{"formula": "BaPt6P2", "sg": "Pa-3", "xc": "DFT (r2SCAN)", "ΔEf [eV atom⁻¹]": -0.7}
{"formula": "Pd5RbSb3", "sg": "Cmcm, no. 63", "xc": "DFT (r2SCAN)", "plasma energy ħω_p (r2SCAN) [eV]": 2.92, "line resistivity at 8 nm linewidth and 300 K (square cross-section, r2SCAN) [μΩ-cm]": 53.1, "phonon-limited resistivity at 77 K from the Ziman formula (r2SCAN) [μΩ-cm]": 9.54, "τ_Drude (300 K, r2SCAN) [fs]": 12.3, "r2SCAN phonon-limited TCR at 300 K [% per K]": 0.346, "resistivity anisotropy ρ_max/ρ_min (r2SCAN)": 1.80}
{"formula": "Mg3CaSiN4", "sg": "I41/a, no. 88", "xc": "Boltzmann equation in r2SCAN", "fractional contribution of intermode tunnelling to κph at T = 300 K from the phonon Boltzmann equation in r2SCAN [%]": 21.64, "κL anisotropy (max/min) at 300 K from the r²SCAN phonon BTE": 1.12, "smallest principal value of the lattice thermal conductivity tensor at 300 K from the Boltzmann transport equation with r²SCAN [W/m-K]": 4.39, "r2SCAN BTE mode-averaged phonon linewidth normalized by frequency at 300 K [%]": 1.48, "r2SCAN BTE lattice thermal conductivity at 300 K, averaged over x, y and z [W/m-K]": 4.76, "r²SCAN κl,avg at T = 300 K and grain size d = 20 nm [W/m-K]": 2.36}
{"formula": "HgSbAs", "sg": "R3m", "xc": "r2SCAN+rVV10", "V/N [A^3/atom]": 29}
{"formula": "Sc2Ba2O5", "sg": "Pbam, no. 55", "xc": "r2SCAN with the gap of HSE06, with independent particles", "optical constant k of the film at 365 nm": 0.00, "film refractive index at 365 nm": 2.09}
{"formula": "TlDyCl4", "sg": "C2/c", "xc": "r2SCAN+rVV10", "D_calc [g/cm^3]": 4.39, "energy above the lowest-energy combination of other phases [meV/atom]": 69}
{"formula": "ZnSrF4", "sg": "I41/a, no. 88", "xc": "DFT (r2SCAN)", "theoretical E_gap [eV]": 5.9}
{"formula": "Cu2HgGeTe2Se2", "sg": "C2", "case": "(11-1) surface", "xc": "DFT (r2SCAN)", "surface formation energy [J/m2]": 0.4}
{"formula": "Y2Ni4ZnSi3", "sg": "P-4m2", "xc": "DFT (r2SCAN)", "D_calc [g/cm^3]": 6.25, "energy above the lowest-energy combination of other phases [meV/atom]": -1, "energy of cohesion [eV atom⁻¹]": 4.98, "D(EF) [per eV per atom]": 0.55}
{"formula": "Pt2Nd2O7", "sg": "Fd-3m, no. 227", "case": "temperature: 300, mass of: Pt, mass: 118.7", "xc": "Boltzmann equation in the hybrid HSE06, with Pt's mass set to 118.7", "off-diagonal share of the phonon thermal conductivity at 300 K in an HSE06 BTE calculation with the mass of one atomic species changed [%]": 3.90, "four-phonon scattering fraction for heat-carrying phonons at 300 K (BTE, HSE06, one element's mass changed) [%]": 6.1, "Λ50% of κL accumulation (300 K, BTE, HSE06, one element's mass changed) [nm]": 187.3, "HSE06 phonon BTE thermal conductivity in the a direction at 300 K with a modified mass for one atomic species [W/m-K]": 13.59, "κph,b (300 K, HSE06 BTE, modified mass for one atomic species) [W/m-K]": 13.59, "c-axis lattice thermal conductivity κl at T = 300 K from Boltzmann transport with the HSE06 hybrid functional and a modified mass for one element [W/m-K]": 13.59}
{"formula": "Sc2Te (100)", "sg": "Pnma, no. 62", "xc": "r2SCAN+rVV10", "workfunction [eV]": 3.8}
{"formula": "weberite-type TaY3O7", "sg": "C2221, no. 20", "xc": "r2SCAN+rVV10", "V/N [A^3/atom]": 13, "experimental value": "volume 13.17 Å³/atom (diffraction)"}